formula	symmetry	system	method	remark	result	observed
orthorhombic NiPd₅InSn	Amm2	-	PBEsol	-	E_f -0.41 eV atom⁻¹	-
monoclinic Pb₂Sn₄S₄TeSe	Cm	-	SCAN0	-	calculated energy gap 2.19 eV	-
TaSn2Pt2Se10	P-3m1	neutral Ta-on-Sn antisite, 45-atom cell	rVV10	-	N(E) within ~0.4 eV of EF 0.306 states/eV per atom	-
rhombohedral LiF₂H	R3̄m	-	HSE06	-	calculated largest energy gap near the Fermi level 10.73 eV; calculated HOMO-LUMO energy gap ΔEHL 10.73 eV	-
monoclinic Fe₂Pt₄Ni₃	C2/m	neutral antisite Fe on the Ni sublattice (next to 4 Fe and 8 Pt), pure-element reservoirs, 36-atom supercell	HSE06	doubtful: it includes the strain energy of another functional's geometry	formation enthalpy -0.17 eV	-
tetragonal Lu₅ScAl₂N	I4mm	-	PBEsol	-	E_f -0.61 eV atom⁻¹	-
B2 MnPd	Pm3̄m	Mn-site Zr, site fraction 1/16	r2SCAN	-	N(E) within ~0.4 eV of EF 0.512 states/eV per atom; spin polarisation near the Fermi level -0.12 %; total spin moment per cell 4.733 μB; largest on-site spin moment 4.337 μB	-
monoclinic VNiGe(001) surface	P2₁/m	film thickness 13.4 Å	r2SCAN+rVV10	-	calculated energy gap 0.00 eV	-
TiNb2Mo	Fm-3m	(110) surface, 9.1 Å film	LDA	-	workfunction 4.65 eV	-
orthorhombic MgO	Ibam	neutral H at an interstitial site, 48-atom host supercell, Mg-rich regime	PBEsol	-	formation enthalpy 1.93 eV	-
MgCdZn₃Te₅	-	(010) film, roughly 9 angstroms thick, using the ordered phase's crystallographic axes, outermost tellurium atoms replaced by oxygen	PBEsol	-	electron affinity 4.23 eV	-
TiPt7	I4/mmm	(100) surface, 3.9 Å film	r2SCAN	-	calculated energy gap 0.00 eV	-
tetragonal Sr₂Ru₂O₇	I4₁/amd	O-site N (next to 4 Sr), site fraction 1/28	r2SCAN	-	N(E) within ~0.4 eV of EF 0.314 states/eV per atom; spin polarisation near the Fermi level -73.52 %; largest on-site spin moment 1.694 μB	-
TaCo2Al	Fm-3m	-	PBEsol+SOC	-	N(E) within ~0.2 eV of EF 0.464 states/eV per atom; largest on-site spin moment 0.971 μB; max. abs. orbital moment on a single atom 0.055 μB	ordered moment 0.75 μB (for Co)
orthorhombic FrZnI₃(010) surface	Cmc2₁	film thickness 7.4 Å	r2SCAN	-	average distance from each atom to its closest neighbor 2.894 Å; vertical distance between the film's topmost and bottommost nuclei 4.149 Å; shortest interatomic contact 2.581 Å	-
rhombohedral HNiOF	R3m	Ni-site Bi, site fraction 1/7	r2SCAN	-	unit-cell parameter a 3.186 Å; c-axis length 14.08 Å; doped-site bond distance d_avg, averaged over the 6 nearest neighbours 2.320 Å; per-atom volume change ΔV/V0 7.477 %	-
monoclinic Sr₂VN₃	C2/c	vanadium-site Sn, site fraction 1/4	DD-RSH-CAM	-	calculated HOMO-LUMO energy gap ΔEHL 0.000 eV; total spin moment per cell 1 μB; largest on-site spin moment 0.303 μB	-
Zn3SnSe4	I-42m	-	PET-OMAD-S (machine-learned potential)	-	mean atomic volume 25.6 Å^3/atom	-
orthorhombic AlAsO₄	Cmmm	-	r2SCAN+rVV10	-	mean atomic volume 8.9 Å^3/atom	AlAsO4 (P3121): volume 13.66 Å³/atom (diffraction)
monoclinic Ba₂TaN₃(001) surface	C2/c	film thickness 19.7 Å	rev-vdW-DF2	-	electron affinity 1.87 eV	-
tetragonal BaAuAl₂Ge(100) surface	I4mm	film thickness 11.1 Å	PBEsol	-	workfunction 3.49 eV	-
tetragonal MgSc₂Mn(110) surface	P4/mmm	film thickness 6.7 Å	PBEsol	-	N(E) within ~0.2 eV of EF 1.187 states/eV per atom; spin polarisation near the Fermi level -34.02 %; largest on-site spin moment 2.593 μB	-
Ni2Au2In	C2/c	Sn substituting for In, 1 in 6	r2SCAN	-	unit-cell parameter a 7.156 Å; unit-cell parameter b 12.67 Å; c-axis length 4.382 Å; doped-site bond distance d_avg, averaged over the 10 nearest neighbours 2.707 Å; per-atom volume change ΔV/V0 0.148 %	-
orthorhombic SrY₃In₂(110) surface	Pmc2₁	film thickness 14.0 Å	optPBE-vdW	-	calculated energy gap 0.00 eV	-